DFT results

Task: estimate the r²SCAN+rVV10 result for TaW2MoSe8 (space group Pmm2).
Answer: volume per atom 21.1 Å3/atom

Task: estimate the SevenNet-l3i5 (machine-learned potential) result for Al2TaNbO8 (space group Cm) (-3% uniaxial strain along [010]).
Answer: volume per atom 12.0 Å3/atom

Q: What does DFT-r2SCAN give for tetragonal BaAu₂Se₂ (space group I4/mmm, no. 139)?
A: The volume per atom is 24.7 Å3/atom.

Q: What does GFN1-xTB (tight binding) give for trigonal In₆N₅P (space group P3m1, no. 156) (+1.6% biaxial strain parallel to (0001))?
A: The volume per atom is 19.1 Å3/atom.

Task: estimate the PET-MAD-S 1.6 (machine-learned potential) result for tetragonal ZnGa₂ (space group P4/mmm, no. 123).
Answer: volume per atom 17.1 Å3/atom

Task: estimate the DFT-r2SCAN result for ScRe2 (space group P63/mmc).
Answer: volume per atom 17.1 Å3/atom
As measured, it has a volume of 17.23 Å³/atom (diffraction).

Q: What does DFT-PBEsol give for tetragonal Ba₂TiPbO₆ (space group P4/mmm, no. 123)?
A: The volume per atom is 14.2 Å3/atom.

Task: estimate the DFT-r2SCAN result for monoclinic InAlN₂ (space group Cm, no. 8) (+1.2% biaxial strain parallel to (100)).
Answer: volume per atom 13.0 Å3/atom

Task: estimate the MACE-MPA-0 (machine-learned potential) result for orthorhombic La₂YAl₃O₉ (space group Cmmm, no. 65) (+3% biaxial strain parallel to (001)).
Answer: volume per atom 11.2 Å3/atom

Task: estimate the DFT-PBE result for elemental rhodium (Rh).
Answer: volume per atom 14.2 Å3/atom
Measurements on it find a volume of 13.75 Å³/atom (diffraction).

Q: What does PBE+D3(BJ) give for hexagonal In₂SeS (space group P6̄m2, no. 187) (ordered P6̄m2 structure with 0% unlike-atom pairs)?
A: The volume per atom is 27.9 Å3/atom.

Task: estimate the PET-OMat-S (machine-learned potential) result for orthorhombic HfSi₂O₆ (space group C222, no. 21).
Answer: volume per atom 17.2 Å3/atom

Q: What does DFT-PBEsol give for tetragonal Ba₂GaTaO₆ (space group P4/mmm, no. 123) (-1.2% biaxial strain parallel to (100))?
A: The volume per atom is 12.9 Å3/atom.

Q: What does PET-OMAD-S (machine-learned potential) give for orthorhombic TiVGe₄ (space group F222, no. 22) (-2.4% biaxial strain parallel to (001))?
A: The volume per atom is 14.3 Å3/atom.

Task: estimate the DFT-PBEsol result for rhombohedral SnGePb₁₂ (space group R3m, no. 160).
Answer: volume per atom 39.3 Å3/atom

Task: estimate the PET-MAD-S 1.6 (machine-learned potential) result for Sn2ZrTiO6 (space group P4mm) (at 4 GPa).
Answer: volume per atom 13.2 Å3/atom

Task: estimate the DFT-r2SCAN result for zinc-blende GaAs (space group F-43m).
Answer: volume per atom 22.9 Å3/atom
Measurements on it find a volume of 22.59 Å³/atom (diffraction).

Task: estimate the DFT-PBEsol result for cubic Laves phase SrPd2 (space group Fd-3m).
Answer: volume per atom 19.6 Å3/atom
When it is measured, the volume is 19.77 Å³/atom (diffraction).

Q: What does GFN1-xTB (tight binding) give for monoclinic Ni₄GeSi₃ (space group Pm, no. 6) (-0.8% biaxial strain parallel to (001)) (remark: doubtful: it relaxed to a cell whose proportions differ from the given one's by over 8%)?
A: The volume per atom is 13.7 Å3/atom.

Q: What does MACE-MPA-0 (machine-learned potential) give for trigonal Mn₂TeSe (space group P3m1, no. 156)?
A: The volume per atom is 29.7 Å3/atom.

Q: What does MACE-MPA-0 (machine-learned potential) give for Li3Sb (space group Fm-3m)?
A: The volume per atom is 17.6 Å3/atom.
Experimentally, Li3Sb (Fm-3m) has a volume of 17.75 Å³/atom (diffraction).

Q: What does PET-OMat-S (machine-learned potential) give for tetragonal CuH₂N (space group I4̄, no. 82) (pressurized to 2 GPa)?
A: The volume per atom is 10.2 Å3/atom.

Task: estimate the rev-vdW-DF2 result for rhombohedral GeSi₂C₂ (space group R3m, no. 160).
Answer: volume per atom 12.7 Å3/atom

Task: estimate the DFT-PBE result for triclinic Zn₄SnGeSi₂N₈ (space group P1, no. 1) (-1% biaxial strain parallel to (001)).
Answer: volume per atom 11.5 Å3/atom

Task: estimate the DFT-r2SCAN result for Ge2BiSbTe5 (space group P1) (P1 order with 56% unlike pairs).
Answer: volume per atom 33.0 Å3/atom

Task: estimate the DFT-PBEsol result for rhombohedral Li₂NbBiO₆ (space group R3̄, no. 148) (+2.4% biaxial strain parallel to (0001)).
Answer: volume per atom 11.5 Å3/atom

Q: What does PET-MAD-S 1.6 (machine-learned potential) give for trigonal Mg₂SSe (space group P3m1, no. 156)?
A: The volume per atom is 24.5 Å3/atom.

Q: What does MACE-MPA-0 (machine-learned potential) give for Ti6ZnSb (space group P-6m2) (at 7.5 GPa)?
A: The volume per atom is 16.0 Å3/atom.

Task: estimate the DFT-PBE result for trigonal Cd₃Hg₃SSe₅ (space group P3m1, no. 156).
Answer: volume per atom 29.6 Å3/atom

Q: What does PET-OMAD-S (machine-learned potential) give for AgBiO3 (space group R-3) (-1.6% biaxial strain in the (0001) plane)?
A: The volume per atom is 14.3 Å3/atom.
In experiments on unstrained AgBiO3 (R-3), the volume is 14.81 Å³/atom (diffraction).

Q: What does SevenNet-l3i5 (machine-learned potential) give for Ta2MoOs (space group Fm-3m) (+3% biaxial strain in the (001) plane)?
A: The volume per atom is 16.7 Å3/atom.

Q: What does DFT-PBEsol give for orthorhombic lead zirconate titanate 50/50 (Pb₂ZrTiO₆) (space group Pmm2, no. 25) (-2.25% biaxial strain parallel to (001))?
A: The volume per atom is 13.6 Å3/atom.